Simulation summary

L12 Ni3Mn (Pm-3m)
functional: DFT-PBE
volume: 11.3 Å3/atom
measured: volume = 11.60 Å³/atom (diffraction)

LaAs3O8 (Cm, monoclinic)
functional: DFT-PBEsol
shortest O nearest-neighbour distance: 1.702 Å
largest O–ligand distance in the first coordination shell: 2.067 Å

SnSi11 (Cm, monoclinic), -2.25% uniaxial strain along [001], other dimensions held
functional: DFT (LDA)
hole effective mass mh* harmonically averaged over directions: 0.212 m0

L10 CoPt, spins alternating (100) planes
functional: DFT (LDA)
magnetization M: 0.00 μ_B/atom
measured: CoPt (P4/mmm): net moment = 1.2 μB/atom

ordered GeS0.25Se0.75 (Pm, monoclinic), -1% uniaxial strain along [100]
functional: r2SCAN+rVV10
volume: 22.9 Å3/atom

Cs2HfI6 (Fm-3m)
functional: DFT-r2SCAN
volume: 45.7 Å3/atom
measured: volume = 43.46 Å³/atom (diffraction)

GaHg (P2_13, cubic)
functional: PET-OMAD-S (machine-learned potential)
volume: 21.4 Å3/atom

WMoS3Te (P3m1, trigonal), +3% biaxial strain in the (0001) plane
functional: PET-OMat-S+D3(BJ) (machine-learned potential)
lowest zone-centre optic mode frequency (negative when imaginary): 30.15 cm^-1

ordered CuSe0.5Te0.5 (P-6m2, hexagonal), -1.6% uniaxial strain along [0001]
functional: DFT-PBE
electronic density of states near the Fermi level (within about 0.2 eV): 0.582 states/eV per atom
mean Fermi velocity ⟨vF⟩: 6.485 10⁵ m/s

ScAlIn2N4 (P2/m, monoclinic), -1% biaxial strain in the (001) plane
functional: DFT-PBEsol
volume: 11.0 Å3/atom

B1 MgO
functional: AM05
Hill-averaged shear modulus GH: 124.5 GPa
VRH-averaged elastic modulus E: 289.1 GPa
Poisson's ratio (Hill): 0.161
longitudinal acoustic velocity (polycrystalline average): 9.394 km/s
shear sound speed (polycrystalline): 5.969 km/s
Debye temperature derived from elastic moduli: 920.0 K
measured: shear modulus = 130.8 GPa (periclase, single crystal, 298 K, Hill average from single-crystal moduli), Young's modulus = 310 GPa (NaCl type, polycrystal), Poisson's ratio = 0.175 (cubic, 293 K, polycrystal average from single-crystal data), longitudinal speed of sound = 9.708 km/s (rock salt, 298 K, Hill average of single-crystal elastic constants, ultrasonic pulse), transverse speed of sound = 6.041 km/s (periclase, 298 K, isotropic average from single crystal, ultrasonic interferometry), Debye temperature = 941 K

BaCaHf2O6 (P4/mmm)
functional: DFT-PBEsol
remark: doubtful
hole effective mass mh* harmonically averaged over directions: 1.247 m0

Sc2BiAlO6 (R3)
functional: MACE-MPA-0+D3(BJ) (machine-learned potential)
bulk elastic modulus: 152 GPa

ordered RuGe0.25Si0.75 (R3, rhombohedral), +1.5% uniaxial strain along [0001]
functional: DFT-r2SCAN
strain energy per atom: 3.069 meV per atom
tension-positive uniaxial stress: 4.906 GPa

VTiNbO6 (Cm, monoclinic)
functional: DFT-PBE
shortest O nearest-neighbour distance: 1.866 Å
largest O–ligand distance in the first coordination shell: 2.186 Å

WMoSi2C4 (P3m1, trigonal), P3m1 order with 20% unlike pairs
functional: DFT-r2SCAN
computed Eg: 0.00 eV

In2GaAlS6 (P-6m2, hexagonal), at 0.5 GPa
functional: DFT-PBE
CBM effective mass: 0.10 m0

ScInS2Se (P2/m)
functional: DFT-PBE
remark: doubtful: it includes the strain energy of another functional's geometry
ΔEf: -0.97 eV atom⁻¹

BiRuO3 (P4mm, tetragonal)
functional: r2SCAN+rVV10
computed Eg: 0.00 eV

HfSi2O6 (C222), at 3 GPa
functional: DFT-PBE
volume: 16.7 Å3/atom

Ga4Al2P5As (Pmm2, orthorhombic), at 2 GPa
functional: r2SCAN0+D4
computed Eg: 2.89 eV

NbCo (Pm-3m)
functional: DFT-PBEsol
mean Fermi velocity ⟨vF⟩: 3.036 10⁵ m/s
spin polarisation near the Fermi level: 8.95 %
max. atomic spin moment ms: 1.437 μB

MnFeCoNi5 (Pmm2, orthorhombic), +1% biaxial strain in the (001) plane
functional: DFT-PBE
electronic density of states near the Fermi level (within about 0.2 eV): 0.742 states/eV per atom
spin polarisation near the Fermi level: -20.81 %
max. atomic spin moment ms: 3.088 μB

gamma-TiCu (P4/nmm, tetragonal), -0.75% uniaxial strain along [110]
functional: revTPSS
electronic density of states near the Fermi level (within about 0.2 eV): 0.615 states/eV per atom
mean Fermi velocity ⟨vF⟩: 3.836 10⁵ m/s